Within rev-vdW-DF2, BiFeO2S (space group Pmm2) is found to have a net spin moment of 0.68 μB/atom.
HfPtSi (space group F-43m) was studied in DFT-LDA (remark: without LO-TO splitting), where its highest Γ-point phonon frequency equals 267 cm⁻¹.
Within GFN1-xTB (tight binding), Mo4Se5S3 (space group Cm) (ε = +1% along [010], all other strain components zero) is found to have a hole effective mass (harmonic mean over directions) of 1.258 m_e, an E(ε) − E(0) of 0.801 meV/atom and a uniaxial stress (+ tensile, − compressive) of 1.311 GPa.
Within DFT (PBEsol), Zn2SeTe (space group R3m) (+2.4% (0001) biaxial strain) (remark: doubtful) is found to have an average of the two in-plane principal stresses (tension taken as positive) of 2.498 GPa.
Within DFT (PBEsol), palladium (space group Fm-3m) (under an applied pressure of 7.5 GPa) is found to have an atomic volume of 14.0 Å3/atom. In the lab, Pd (Fm-3m) at ambient pressure shows a volume of 14.71 Å³/atom (diffraction).
Within DFT (PBE), Sc4InGaN6 (space group C2/m) (-3% biaxial strain in the (001) plane) (remark: doubtful) is found to have a hole effective mass (harmonic mean over directions) of 0.402 m_e and an E(ε) − E(0) of 24.43 meV/atom.
Ta3Nb3AsP5 (space group Cm) was studied in PET-MAD-S 1.6 (machine-learned potential), where its B0 equals 169 GPa.
Within SevenNet-0 (machine-learned potential), CoPt2Ni2Si4 (space group P3m1) (-1% [0001] uniaxial strain) is found to have an E(ε) − E(0) of 0.704 meV/atom and a uniaxial stress (+ tensile, − compressive) of -1.683 GPa.
Within DFT (PBEsol), WSiC2 (space group P3m1) (-0.5% uniaxial strain along [11-20]) is found to have a ⟨ε⊥⟩ of 0.113 %.
Within PBE+D3(BJ), ReWS2Se2 (space group P-6m2) (-2% [1-100] uniaxial strain) is found to have a ⟨ε⊥⟩ of 0.414 %.
TaWN2 (space group Pmm2) (-0.5% (010) biaxial strain) was studied in DFT (PBEsol) (remark: without LO-TO splitting), where its highest Γ-point phonon frequency equals 610 cm⁻¹.
Within DFT (PBEsol), CaPb2Zr3O9 (space group Amm2) (+2% [010] uniaxial strain) is found to have an atomic volume of 14.4 Å3/atom.
Within AM05, CuInSTe (space group I212121) (+2.4% shear, axes [100] and [010]) is found to have an E(ε) − E(0) of 1.481 meV/atom and a shearing stress (τ) of 0.783 GPa.
ScAlN2 (space group P3m1) ((0001) biaxial strain, ε∥ = +3%, ε⊥ = 0) was studied in DFT (PBE) (remark: without LO-TO splitting), where its highest Γ-point phonon frequency equals 613 cm⁻¹.
CaZnO2 (space group P-4m2) (-1.5% (001) biaxial strain) was studied in DFT (PBEsol), where its atomic volume equals 13.1 Å3/atom.
YGe2SbTe5 (space group P3m1) was studied in DFT (PBE) (remark: doubtful: it includes the strain energy of another functional's geometry), where its E_form equals -0.45 eV atom⁻¹.
Within MACE-MPA-0 (machine-learned potential), BaSrHf2O6 (space group R3m) (remark: doubtful) is found to have an atomic volume of 14.5 Å3/atom.
CsCl-type ruthenium monosilicide (space group Pm-3m) (-4.5% [001] uniaxial strain) was studied in RPBE (remark: without LO-TO splitting), where its highest Γ-point phonon frequency equals 242 cm⁻¹.
Within DFT (PBEsol), beta-cristobalite silicon(IV) oxide (space group Fd-3m) (-0.5% (111) biaxial strain) is found to have a theoretical band gap Eg of 5.48 eV. Experiment gives unstrained SiO2 (amorphous) a band gap of 8.9 eV (approximate).
PbSrTi2O6 (space group P4mm) was studied in hybrid DFT (HSE06), where its theoretical minimum direct band gap equals 3.938 eV.
Within rSCAN, BaCaTi2O6 (space group Amm2) (-1.5% (001) biaxial strain) is found to have a theoretical minimum direct band gap of 2.986 eV.
Within DFT (PBEsol), CdZnTe2 (space group P-4m2) (-2.4% (110) biaxial strain) is found to have a lowest optical-branch frequency at the BZ center (negative for an imaginary mode) of 39.17 cm⁻¹.
Within PBE+D3(BJ), antimony selenide iodide (space group Pnma) is found to have an atomic volume of 30.7 Å3/atom. When SbSeI (Pnma) is measured, the volume is 31.15 Å³/atom (diffraction).
Within DFT (PBE), Ti4VC5 (space group R-3m) (remark: doubtful: it includes the strain energy of another functional's geometry) is found to have an E_form of -0.80 eV atom⁻¹.